MACE-MPA-0 (machine-learned potential) run on Pb2NiWO6 (Fm-3m) finished: volume = 13.1 Å³ per atom
PET-OMAD-S+D3(BJ) (machine-learned potential) run on HfSnSSe3 (P3m1) finished: energy of formation = -0.92 eV per atom
MACE-MPA-0 (machine-learned potential) run on CoPd (P4/mmm) finished: volume = 13.4 Å³ per atom
SCAN run on VFeIrGe (F-43m) (remark: not the ground state) finished: net moment = 0.50 μB per atom
HSE06@PBE run on ZrSiO4 (Fmmm) finished: calculated smallest direct gap = 5.951 eV
DFT (PBE) run on Sc2O3 (C2/m) finished: mean distance from the Sc site to its first shell of neighbours = 2.085 Å
DFT (PBE) run on Sr2ZrTiO6 (I4/m) finished: calculated smallest direct gap = 2.776 eV
rev-vdW-DF2 run on SnZnS2 (P-6m2), at 1.5 GPa finished: lattice constant a = 3.796 Å, lattice constant c = 16.41 Å, density = 4.024 g/cm³, mean distance to the nearest neighbour = 2.429 Å, shortest distance from S to its first shell of neighbours = 2.231 Å, longest distance from S to its first shell of neighbours = 2.652 Å
PET-OMAD-S+D3(BJ) (machine-learned potential) run on CsRbSr2Cl6 (Amm2), +1% biaxial strain in the (001) plane finished: volume = 30.4 Å³ per atom
DFT (PBE) run on MgVO3 (Pm-3m) finished: volume = 10.5 Å³ per atom [experiment: MgVO3 (Cmmm): volume = 13.88 Å³/atom (diffraction)]
DFT (PBE) run on Ta2AuPd (Pmmm) finished: volume = 17.0 Å³ per atom
DFT (PBE) run on ZrNbN2 (P-6m2) finished: energy of formation = -1.50 eV per atom